VW4Ge3Si7 (No. 8), -1.2% equibiaxial strain in (100) by PBEsol → density of states within about 0.4 eV of the Fermi level 0.241 states/eV per atom, energy relative to the unstrained cell 6.687 meV/atom, mean in-plane stress, positive in tension -6.704 GPa
hexagonal tungsten carbide, -1.5% equibiaxial strain in (0001) by PBE (remark: without LO-TO splitting) → top optical phonon 629 cm-1
KAlF4 (potassium tetrafluoroaluminate) (No. 119) by PBE → hole mass (harmonic mean over directions) 4.200 m_e, shear modulus (Hill average) 4.55 GPa, Young's modulus (Hill average) 12.57 GPa, elastic constant C11 30.95 GPa, elastic constant C12 22.27 GPa
rock-salt LaS (Fm-3m) by PBE → density 5.592 g/cm³, mean distance to the nearest neighbour 2.939 Å, lattice constant a 5.878 Å, mean distance from the S site to its 6 nearest neighbours 2.939 Å; vs measured: density 5.75 g/cm³ (293 K), a = 5.854 Å (cubic)
TiPtPd2Si4 (Pm) by PET-OMAD-S (machine-learned potential) → shear modulus (Hill average) 55.47 GPa, Young's modulus (Hill average) 148.9 GPa
SnSi3 (C2), on the lattice of GeSi3 by r2SCAN → density of states within about 0.2 eV of the Fermi level 0.143 states/eV per atom
In2GaPSb2 (No. 119) by PET-OMAD-S (machine-learned potential) → elastic constant C44 32.75 GPa, Poisson's ratio (Hill average) 0.286, Vickers hardness (empirical estimate) 3.778 GPa, longitudinal speed of sound in a polycrystal 3.928 km/s, transverse speed of sound in a polycrystal 2.150 km/s, elastic Debye temperature 231.4 K
Au (gold) by WC → volume 17.1 Å³/atom; vs measured: volume 16.96 Å³/atom (diffraction)
ordered GeSe0.5Te0.5 (No. 11), sheared by +1.2% between the [010] and [100] axes by r2SCAN → computed band gap 0.35 eV
Mo4AlS8 (No. 216), +1.5% biaxial strain parallel to (001), zero out-of-plane strain by PBEsol (remark: doubtful: the average over energy may be far from the value at the Fermi level itself, and can even change the other way) → density of states within about 0.4 eV of the Fermi level 0.369 states/eV per atom, spin polarisation near the Fermi level -15.90 %
TaPt3 (No. 59), -1% equibiaxial strain in (001) by r2SCAN → volume 15.5 Å³/atom; vs measured: unstrained TaPt3 (Pmmn): volume 15.39 Å³/atom (diffraction)
RbNiMn3O8 (No. 12) by r2SCAN → largest spin moment on one atom 2.990 μB
HfNb3O8 (No. 71), under an applied pressure of 6 GPa by PBE → density of states within about 0.4 eV of the Fermi level 0.534 states/eV per atom
ordered In0.6Ga0.4As (No. 160), +1.6% equibiaxial strain in (11-20) by LDA → energy relative to the unstrained cell 4.938 meV/atom, mean in-plane stress, positive in tension 1.944 GPa
AuAgO8Br2 (No. 160) by MACE-MPA-0+D3(BJ) (machine-learned potential) → volume 26.7 Å³/atom
β-gallium(II) sulfide by PBE+D3(BJ) → bulk modulus 35 GPa; vs measured: bulk modulus 37 GPa